- Si3As3N (P63/m), (0001) surface, 3.8 Å film: r²SCAN surface energy 0.13 J/m2
- Pb4CdSTe4 (R3m), (11-20) surface, 8.8 Å film: SCAN ionization energy 4.96 eV
- epsilon-Ag3Sn (Pmmn), (100) surface, 4.9 Å film: PET-MAD-S 1.6 (machine-learned potential) surface energy 0.68 J/m2
- CuCoFe2 (Pmmm), (110) slab, 8.3 Å thick film: GGA-PBE surface energy 1.98 J/m2
- ZrHfN2O (Cm): TPSS computed widest gap near the Fermi level 1.851 eV, computed gap between filled and empty levels 1.851 eV
- face-centered cubic Co, (111) slab, 10.2 Å thick film: PET-OMat-S (machine-learned potential) surface energy 2.07 J/m2; vs observed: Co (Fm-3m): mean surface energy = 1.95 J/m² (solid-vapour, near melting point)
- MgCd2ZnTe4 (Cm), (010) surface, 6.9 Å film: PBE0@PBE computed smallest direct gap 3.089 eV
- Ta2O5 (Pmmn), (100) slab, 5.8 Å thick film: GGA-PBEsol surface energy 0.76 J/m2
- B1 YN, (001) slab, 12.3 Å thick film: r²SCAN mean distance to the nearest neighbour 2.375 Å, distance between the film's outermost nuclei 9.675 Å, shortest distance between two atoms 2.343 Å
- NiAl2 (P-3m1), neutral H interstitial, 27-atom supercell, Ni-rich conditions: LDA (remark: doubtful: it includes the strain energy of another functional's geometry) defect formation energy -0.18 eV
- ZrOS (P213): GGA-PBEsol volume 15.2 Å³/atom; vs observed: volume = 15.40 Å³/atom (diffraction)
- Pt5Rh3 (I4/mmm): GGA-PBEsol (remark: doubtful: the average over energy may be far from the value at the Fermi level itself, and can even change the other way) density of states within about 0.4 eV of the Fermi level 1.573 states/eV per atom
- LiBeAs (P4/nmm), Se substituting for As, 1 in 8: GGA-PBEsol computed widest gap near the Fermi level 0.871 eV, computed gap between filled and empty levels 0.000 eV
- hexagonal MgCsCl3: LDA computed smallest direct gap 4.584 eV; vs observed: band gap = 8.5 eV
- PbO (P4/nmm): r²SCAN (remark: doubtful: it includes the strain energy of another functional's geometry) energy of formation -1.32 eV/atom; vs observed: formation enthalpy = -219 kJ/mol (α, tetragonal)
- NiLa2Si3 (P-6m2), (11-20) slab, 8.1 Å thick film: LDA work function 3.80 eV